With r2SCAN meta-GGA, we obtain for trigonal SnIn2SiO6 (space group P31m) an enthalpy of formation of -1.91 eV per atom. Experimentally, Zn4CdS5 (alloy, F-43m) has a band gap of 3.25 eV (film, 190 nm, optical absorption). With HSE06 hybrid DFT, we obtain for monoclinic Zn4CdS5 (space group Cm) a computed largest gap near E_F of 2.970 eV and a computed energy gap between occupied and unoccupied states of 2.970 eV.